Pt3 Ta1 (No. 11) | DFT (r2SCAN) | lattice constant a 4.893 Å | lattice constant b 5.564 Å | lattice constant c 9.324 Å | cell angle β 100.59 degrees
B2 Cs1 Nb1 O6 (No. 31) | PBE+D3 | formation energy -2.5 eV/atom
anti-La2O3-type Mg₃Sb₂, geometry optimized at the r²SCAN+rVV10 level | TASK | calculated least direct gap 2.72 eV
As2 U1 (No. 129) | optB86b-vdW (remark: in its own antiferromagnetic order) | net magnetic moment 0.0 μB/atom
alpha-Fe₂O₃ (No. 167) | optB88-vdW | spin moment of Fe 3.27 μB; vs observed: ordered moment 4.9 μB (α, for Fe)
Ti4O7 (P-1) | DFT (PBEsol) | net magnetic moment 0.1 μB/atom
L21 Pd₂TiIn | PBE+D3 | lattice constant a 6.370 Å; vs observed: a = 6.365 Å
CsCl-type CsI (No. 221) | PET-MAD, Reuss's bound at 300 K, on a structure that the potential relaxed and DFT didn't | bulk modulus 10 GPa; vs observed: bulk modulus 11.89 GPa (CsCl structure, ultrasonic)
PbF2 (Fm-3m) | r²SCAN+rVV10 | volume 17 Å³/atom; vs observed: volume 17.38 Å³/atom (diffraction)
monoclinic CuF₂ (No. 14) | BEEF-vdW | formation energy -1.6 eV/atom; vs observed: formation enthalpy -126.9 kcal/mol (298 K)
SrO2 (I4/mmm) | revPBE | calculated least direct gap 3.19 eV
gray As (R-3m) | DFT (PBEsol) | isotropic shear modulus 40.7 GPa | isotropic Young's modulus 98.6 GPa | isotropic Poisson's ratio 0.211 | elastic constant C11 150 GPa | elastic constant C12 44.8 GPa | elastic constant C13 30.6 GPa; vs observed: Young's modulus 75.8 GPa, C11 123.6 GPa (295 K, quoted from Pace et al.), C12 19.7 GPa (α-As), C13 64.3 GPa (trigonal, single crystal, 298 K)
Ni1 P1 S3 (No. 12) | DFT (LDA) | calculated band gap 0.0 eV; vs observed: optical gap 1.8 eV (roughly, the onset of absorption above weak d–d peaks, between 10 and 400 K, by spectroscopic ellipsometry, on a single crystal)
1T-SnS₂ | LAK | formation energy -0.4 eV/atom; vs observed: formation enthalpy -154 kJ/mol, or -0.532 eV/atom (298 K)
C15 GdFe₂ (No. 227) | rVV10 | net magnetic moment 1.3 μB/atom; vs observed: saturation moment per atom 1.18 μB (C15 Laves phase)
3R-ZrCl₂ | DFT (PBE) | calculated least direct gap 1.53 eV
B1 O2 Rb1 (No. 167) | hybrid DFT (HSE06) | calculated least direct gap 5.59 eV
full-Heusler Co₂MnSn | hybrid DFT (HSE06) | spin moment of Co 1.77 μB | spin moment of Mn 4.04 μB; vs observed: ordered moment 0.75 μB (L2_1, for Co), ordered moment 4 μB (L2_1, for Mn)
DyAs (Fm-3m) | SCAN | formation energy -1.7 eV/atom; vs observed: formation enthalpy -78.1 kcal/mol (NaCl structure)
Ba1 O9 Te4 (No. 15) | HSE06+D3 | calculated band gap 4.3 eV
cubic Ag₂MoO₄ | DFT (r2SCAN) | formation energy -1.3 eV/atom; vs observed: formation enthalpy -840.9 kJ/mol
Tl2CdSnSe4 (I-42m) | DFT (PBEsol) | volume 27 Å³/atom
Ge3 Ru2 (No. 116), r2SCAN-optimized structure | hybrid DFT (HSE06) | calculated least direct gap 0.78 eV; vs observed: band gap 0.34 eV (tetragonal high-temperature phase, high-temperature phase, gap derived from resistivity, resistivity vs temperature)
spinel LiTi2O4 (Fd-3m) | r²SCAN+D4 | net magnetic moment 0.1 μB/atom
delta-CsSnI₃ | rev-vdW-DF2 | volume 44 Å³/atom; vs observed: volume 43.59 Å³/atom (300 K, diffraction)
FeCr2O4 (Fd-3m) | DFT (r2SCAN) (remark: in its own antiferromagnetic order) | net magnetic moment 0.0 μB/atom; vs observed: saturation moment per atom 0.11 μB (spinel)
phase II CsNO₃ | PET-OMATPES (a learned potential that was trained on r²SCAN), at its own relaxed structure and not DFT's | formation energy -1.0 eV/atom; vs observed: formation enthalpy -506 kJ/mol (298 K)
C54 TiSi₂ (No. 70) | optB88-vdW | formation energy -0.4 eV/atom; vs observed: formation enthalpy -42.9 kcal/mol, or -0.62 eV/atom (orthorhombic)
Bi3 Fe1 Mo2 O12 (No. 15) | B3LYP (remark: of the electrons alone, at long wavelengths) | refractive index 2.22 | birefringence 0.113
Ba1 F4 Zn1 (No. 36) | B3LYP | electronic permittivity 2.28
Cl1 F6 Na3 Sn2 (No. 167) | DFT (PBE) | calculated least direct gap 3.58 eV
α-NaVO₃ | r²SCAN+rVV10 | calculated band gap 3.6 eV; vs observed: band gap 3.1 eV (powder, 295 K, diffuse reflectance)